Calculated properties

DFT (r2SCAN) predicts that Ti2Ni9Zn [P4/mmm] has a magnetic polarization J of 0.12 T and a degree of spin polarisation at the Fermi energy of -73 %.
r²SCAN+rVV10 predicts that C32H26Mn2N4O10 [P-1, triclinic] has a magnetic polarization J of 0.17 T.
DFT (r2SCAN) predicts that Eu3NbO7 [P-1, triclinic] has a magnetic polarization J of 1.38 T.
DFT (r2SCAN) gives EuPtGe [P213, cubic] a magnetic polarization J of 1.16 T and a degree of spin polarisation at the Fermi energy of 63 %.
DFT (r2SCAN) gives Zr3Mn2Cu [P4/mmm, tetragonal] a magnetic polarization J of 0.50 T and a degree of spin polarisation at the Fermi energy of -15 %.
DFT (r2SCAN) gives UAsSe [P4/nmm] a magnetic polarization J of 0.45 T and a degree of spin polarisation at the Fermi energy of 77 %. When it is measured, the saturation moment per atom is 0.43 μB (4.2 K, spontaneous moment from easy-axis magnetisation).
r²SCAN+U predicts that Y2MoO5 [Pnma, orthorhombic] has a magnetic polarization J of 0.26 T.
DFT (r2SCAN) predicts that Na2SrNpO4 [P2/m, monoclinic] has a magnetic polarization J of 0.29 T.
r²SCAN+rVV10 predicts that La3RhBi [Cmcm] has a magnetic polarization J of 0.047 T and a degree of spin polarisation at the Fermi energy of 18 %.
r²SCAN+rVV10 gives TlPuSn2Cl8 [P-1] a magnetic polarization J of 0.16 T.
DFT (r2SCAN) predicts that PbPa2NpO8 [I-4m2, tetragonal] has a magnetic polarization J of 0.21 T.
DFT (r2SCAN) predicts that RbNa4Cu3F12 [Im-3, cubic] has a magnetic polarization J of 0.089 T and a degree of spin polarisation at the Fermi energy of 100 %.
r²SCAN+U gives CoFe3Sb2(PO4)6 [R3, rhombohedral] a magnetic polarization J of 0.025 T.
DFT (r2SCAN) gives NiPd6Pt2 [C2/m, monoclinic] a magnetic polarization J of 0.32 T and a degree of spin polarisation at the Fermi energy of -26 %.
r²SCAN+rVV10 predicts that FeTi4Te8 [C2/m, monoclinic] has a magnetic polarization J of 0.009 T and a degree of spin polarisation at the Fermi energy of 15 %.
DFT (r2SCAN) predicts that Y4GaC2S [P-6m2, hexagonal] has a magnetic polarization J of 0.023 T and a degree of spin polarisation at the Fermi energy of -84 %.
DFT (r2SCAN) gives Cs2SbF8 [C2/m, monoclinic] a magnetic polarization J of 0.045 T.
r²SCAN+U gives Fr2PuO2Cl4 [C2/m, monoclinic] a magnetic polarization J of 0.083 T.
DFT (r2SCAN) gives Mn3Co4Ge [I4/mmm, tetragonal] a magnetic polarization J of 1.65 T and a degree of spin polarisation at the Fermi energy of 91 %.
DFT (r2SCAN) gives NiRuIr3 [P21/m, monoclinic] a magnetic polarization J of 0.24 T and a degree of spin polarisation at the Fermi energy of 12 %.
DFT (r2SCAN) predicts that Li4BaYb2As4 [Immm, orthorhombic] has a magnetic polarization J of 0.018 T and a degree of spin polarisation at the Fermi energy of -88 %.
r²SCAN+U+rVV10 predicts that NaV2Br8 [C2/m, monoclinic] has a magnetic polarization J of 0.097 T and a degree of spin polarisation at the Fermi energy of 100 %.
DFT (r2SCAN) predicts that Ti2FeCo2IrAl2 [P-4m2, tetragonal] has a magnetic polarization J of 0.035 T and a degree of spin polarisation at the Fermi energy of 17 %.
r²SCAN+U predicts that MgMn2(PO4)2F2 [P1, triclinic] has a magnetic polarization J of 0.54 T.
DFT (r2SCAN) predicts that Cs2YMg3F12 [R-3m, rhombohedral] has a magnetic polarization J of 0.039 T and a degree of spin polarisation at the Fermi energy of -100 %.
DFT (r2SCAN) predicts that Na2EuO3 [C2/c] has a magnetic polarization J of 0.70 T.
DFT (r2SCAN) predicts that HfCo4Zn8 [I4/mmm, tetragonal] has a magnetic polarization J of 0.39 T and a degree of spin polarisation at the Fermi energy of -11 %.
DFT (r2SCAN) gives K2MoH7 [C2/c, monoclinic] a magnetic polarization J of 0.11 T.
r²SCAN+U predicts that Tl2PbUBr8 [P-1, triclinic] has a magnetic polarization J of 0.050 T.
DFT (r2SCAN) gives YTiGa [P4/nmm] a magnetic polarization J of 0.38 T and a degree of spin polarisation at the Fermi energy of 52 %.
DFT (r2SCAN) predicts that SrYAl [Cmcm, orthorhombic] has a magnetic polarization J of 0.093 T and a degree of spin polarisation at the Fermi energy of 16 %.
r²SCAN+U gives Zn2FeNpO6 [P-1, triclinic] a magnetic polarization J of 0.49 T.